[HISS] GaInScN3 (P3m1, #156), Y_Sc defect (site 2 of 2), 1 of 6 replaced: computed widest gap near the Fermi level = 2.734 eV, computed gap between filled and empty levels = 2.734 eV
[DSH] monoclinic NbAlO4 (C2/m, #12), Fe_Al defect, doped with 25% iron: computed widest gap near the Fermi level = 6.216 eV, computed gap between filled and empty levels = 6.216 eV, net spin moment of the cell = 5 μB, largest spin moment on one atom = 4.432 μB
[hybrid DFT (HSE06)] InCuMg2S4 (I-42m, #121), Ag_Cu defect, 1 of 4 replaced: computed widest gap near the Fermi level = 2.479 eV, computed gap between filled and empty levels = 2.479 eV
[HISS] CaK3HP2O8 (C2/m, #12), He_i^{0} defect, periodic cell with 30 atoms: computed widest gap near the Fermi level = 7.970 eV, computed gap between filled and empty levels = 7.970 eV
[r2SCAN+rVV10] CsPb2F5 (I4/mmm): computed widest gap near the Fermi level = 4.072 eV, computed gap between filled and empty levels = 4.072 eV
[MS1] TeO2 (P212121, #19): computed widest gap near the Fermi level = 3.292 eV, computed gap between filled and empty levels = 3.292 eV; vs experimental value: TeO2 (α, P41212): optical gap 3.75 eV
[DD-r2SCANH] Zn2Cd2Se3Te (C2, #5), Bi_Te defect, 1 of 4 replaced (remark: doubtful): computed widest gap near the Fermi level = 0.657 eV, net spin moment of the cell = 1 μB
[hybrid DFT (HSE06)] Al2ZnO4 spinel, Pt_Al defect, 1 of 8 replaced: computed widest gap near the Fermi level = 2.209 eV, computed gap between filled and empty levels = 2.209 eV, net spin moment of the cell = 1 μB, largest spin moment on one atom = 0.560 μB
[AM05] TaCu2KSe4 (Pm, #6), O_i^{0} defect, periodic cell with 32 atoms: computed widest gap near the Fermi level = 1.561 eV, computed gap between filled and empty levels = 1.561 eV
[DD-r2SCANH] ZrO2 (Pca21), Ca substituting for Zr, 1 in 8: computed widest gap near the Fermi level = 3.143 eV, computed gap between filled and empty levels = 2.387 eV, net spin moment of the cell = 2 μB, largest spin moment on one atom = 0.658 μB; vs experimental value: undoped ZrO2 (P21/c): band gap 5.5 eV
[DFT (r2SCAN)] AuCsNH3 (C2/c, #15): computed widest gap near the Fermi level = 1.079 eV, computed gap between filled and empty levels = 1.079 eV
[hybrid DFT (HSE06)] Al3In2PAs4 (R3m, #160): computed widest gap near the Fermi level = 1.403 eV, computed gap between filled and empty levels = 1.403 eV